Simulation summary

## tetragonal Gd<sub>2</sub>O<sub>3</sub> (P-4m2)
DFT-PBEsol results
G<sub>VRH</sub>: 45.89 GPa
VRH Young's modulus: 121.1 GPa
single-crystal elastic constant C11: 189.2 GPa
single-crystal elastic constant C12: 98.03 GPa
single-crystal elastic constant C13: 59.40 GPa
single-crystal elastic constant C33: 198.0 GPa
experiment: Gd2O3 (monoclinic, C2/m): shear modulus 58 GPa (polycrystal, 293 K, zero porosity, read from graph); Gd2O3 (phase not stated): Young's modulus 124 GPa (ceramic, containing about 2% Tb, sintered at 1500 C)

## orthorhombic La<sub>2</sub>MnSi<sub>2</sub> (Pbam)
DFT-PBE results
volume per atom: 23.5 Å³/atom

## trigonal Al<sub>5</sub>InSb<sub>6</sub> (P31m), -1% isotropic strain within the (0001) plane
DFT (LDA) results
lattice parameter a: 7.470 angstrom
c: 7.215 angstrom
density: 4.668 g/cm³
average distance from each atom to its closest neighbor: 2.646 angstrom
shortest Sb–neighbor distance in the first coordination shell: 2.622 angstrom
longest Sb bond length in the first coordination shell: 2.790 angstrom

## ReCoCuPb (F-43m)
MACE-MPA-0 (machine-learned potential) results
single-crystal elastic constant C11: 164.2 GPa
single-crystal elastic constant C12: 179.1 GPa
single-crystal elastic constant C44: -196.2 GPa

## orthorhombic Pb<sub>2</sub>BiNbO<sub>6</sub> (Amm2)
HSE06@PBE results
calculated minimum direct energy gap: 2.834 eV

## Al8C4S3O (R3m), +1.5% biaxial strain in the (0001) plane, other dimensions held
DFT-PBEsol results
CBM effective mass: 0.31 mₑ

## trigonal Li<sub>2</sub>CuClBr<sub>2</sub> (P3m1)
r²SCAN+D3(BJ) results
remark: doubtful
hole effective mass (harmonic mean over directions): 2.422 mₑ

## anatase-type SnO<sub>2</sub>
DFT-PBEsol results
single-crystal elastic constant C33: 201.5 GPa
single-crystal elastic constant C44: 37.61 GPa
Poisson's ratio from the Hill-averaged bulk and shear moduli: 0.352
polycrystalline longitudinal elastic wave velocity v<sub>l</sub>: 6.037 km s⁻¹
transverse sound velocity v<sub>t</sub> of the polycrystalline aggregate: 2.889 km s⁻¹
Θ<sub>D</sub> (elastic): 404.5 K
experiment: SnO2 (P42/mnm): Poisson's ratio 0.29 (298 K), transverse speed of sound 3.81 km/s; SnO2 (rutile, P42/mnm): longitudinal speed of sound 7.062 km/s (298 K, Hill average from single-crystal constants, ultrasonic pulse), Debye temperature 563 K

## cubic FePb<sub>2</sub>TaO<sub>6</sub> (Fm-3m), -1% [001] uniaxial strain
DFT-PBE results
remark: not the ground state
largest single-site spin moment (m<sub>max</sub>): 3.918 μB
E<sub>strained</sub> − E<sub>unstrained</sub>: 21.47 meV/atom
applied uniaxial stress (σ > 0 for tension): -5.012 GPa
experiment: unstrained FePb2TaO6 (alloy, R3m): ordered moment 3.08 μB (for Fe, 10 K, neutron powder diffraction)

## cristobalite-type BPO<sub>4</sub> (I-4), -0.5% [110] uniaxial strain
DFT-PBE results
CBM effective mass: 0.58 mₑ

## rhombohedral AuBiAsBr (R3m)
PBE+D3(BJ) results
average DOS within approximately ±0.2 eV of the Fermi level: 0.140 states/eV per atom

## rhombohedral TaNb<sub>2</sub>WSi<sub>4</sub> (R3m)
PET-OMAD-S (machine-learned potential) results
remark: doubtful: it relaxed to a cell whose proportions differ from the given one's by over 8%
volume per atom: 16.3 Å³/atom